Calculated properties

tetragonal WCrN (tungsten chromium nitride) (P4/nmm) / PBE / mean atomic volume: 11 Å³ per atom
Ga4PN3 (P-43m) / LDA / mean atomic volume: 13 Å³ per atom
NbPt2Se6 (C2/m) / LDA / density of states within about 0.2 eV of the Fermi energy: 0.615 states/eV per atom
tetragonal Pt2GeSi (P4/mmm), at the lattice parameters of Ru2GeSi / SevenNet-l3i5 (machine-learned potential) / min. optical phonon freq. at Γ (imag. as negative): -77.81 cm⁻¹
FePd (Pm-3m) / rSCAN (remark: not the ground state) / calculated band-gap energy: 0.0 eV
CsPbF2I (Pmmm) / PET-MAD-S 1.6 (machine-learned potential) / mean atomic volume: 31 Å³ per atom
hexagonal LuZn3PAs2 (P-6m2), +0.5% axial strain in the [0001] direction / PBEsol+U (remark: doubtful) / hole effective mass mh* harmonically averaged over directions: 0.191 mₑ
ε-InSe (P-6m2) / B3PW91 / calculated min. direct gap: 1.351 eV [experiment: band gap 1.31 eV (4 K, near-band-edge photoluminescence peak)]
Li4MoFe3P4 (Amm2) / r2SCAN (remark: doubtful) / density of states within about 0.4 eV of the Fermi energy: 0.354 states/eV per atom / spin polarization near EF: -3.30 % / max. atomic spin moment ms: 2.088 μB
kesterite Cu2ZnSnSe4 (I-4), -1% uniaxial strain along [110] / PBEsol / calculated band-gap energy: 0.0 eV [experiment: unstrained Cu2ZnSnSe4 (kesterite, I-4): band gap 1.0 eV (approximate value)]
Ba2SrHfTi2O9 (Cmmm) / vdW-DF (remark: doubtful) / hole effective mass mh* harmonically averaged over directions: 1.308 mₑ
orthorhombic ZnInAlO4 (zinc indium aluminum oxide) (Imma), shear strain of +3.38% between the [100] and [001] directions / r2SCAN / average nearest-neighbor distance: 1.967 Å / shortest In nearest-neighbour distance: 2.119 Å / longest In–neighbour distance in the first coordination sphere: 2.163 Å
Co3Au3Sn2 (P-6m2), +3% biaxial strain in the (0001) plane / PBEsol / net magnetization: 0.4 μB/atom
monoclinic Nb3TiO8 (niobium titanium oxide) (C2/m), -1.5% (001) biaxial strain / MACE-MPA-0 (machine-learned potential) / E(ε) − E(0): 3.823 meV atom⁻¹ / avg. in-plane stress (+ = tension): -3.424 GPa
rutile GeO2 (P4_2/mnm), P = 10 GPa / r²SCANh / calculated min. direct gap: 3.831 eV [experiment: GeO2 (rutile, P42/mnm) at ambient pressure: optical gap 5.35 eV (direct-allowed transition)]
GeSc2Te4, freestanding sheet, +2.4% in-plane biaxial strain / optB88-vdW / calculated band-gap energy: 0.0 eV
rocksalt CsCl (Fm-3m) / HSE06@PBE / calculated band-gap energy: 6.3 eV [experiment: CsCl (Pm-3m): band gap 8.3 eV]
ReSSe, sheet, on the lattice of WSSe / r2SCAN (remark: doubtful) / electron work function: 4.2 eV
orthorhombic SrNiOTe (Cmcm) / r2SCAN / calculated band-gap energy: 0.0 eV
trigonal Mo4SeTe7 (P3m1), +1.5% (0001) biaxial strain / rev-vdW-DF2 / avg. in-plane stress (+ = tension): 2.232 GPa
MgZnO2 (P3m1) / optB88-vdW / mean atomic volume: 12 Å³ per atom
V3Co (Pm-3n), +1.6% biaxial strain in the (001) plane, other dimensions held / SevenNet-0 (machine-learned potential) / E(ε) − E(0): 7.617 meV atom⁻¹ / avg. in-plane stress (+ = tension): 5.774 GPa
rhombohedral Cd2AsI (R-3m) / LDA (remark: without LO-TO splitting) / highest Γ-point phonon frequency: 140 cm⁻¹
LiH (Fm-3m), -3% biaxial strain in the (111) plane / LDA / average electronic part of the relative permittivity: 5.020 [experiment: unstrained LiH (NaCl type, Fm-3m): electronic permittivity 3.6 (infrared reflectivity oscillator fit)]